First-principles data

compound; space group; system; expt.; theory; remark; V/N [Å³/atom]
ordered Al0.5Ga0.5P; P4/mmm, no. 123; -; -; PBE+D3; -; 16.5
Fe3Co5; Pm, no. 6; -; -; EAM (force field); doubtful; 11.3
ZrOHCl; Pmm2; -; -; GGA-PBE; -; 14.3
ordered Ge0.5SiSn0.5C; Imm2, no. 44; at 3 GPa; -; PET-OMAD-S (machine-learned potential); -; 14.7
In2Si2O7; C2/m; +0.75% biaxial strain in the (100) plane; unstrained In2Si2O7 (C2/m): volume 11.89 Å³/atom (300 K, diffraction); PBE+D3(BJ); -; 12.4
ordered Hf0.5Zr0.5Cl4; P2, no. 3; -; -; PET-OMAD-S+D3(BJ) (machine-learned potential); -; 25.5
half-Heusler LuPtBi; -; -; -; PET-OMat-S (machine-learned potential); -; 24.7
cubic perovskite LAO; -; -2.25% biaxial strain in the (001) plane; unstrained LaAlO3 (Pm-3m): volume 11.08 Å³/atom (diffraction); GGA-PBEsol; -; 10.4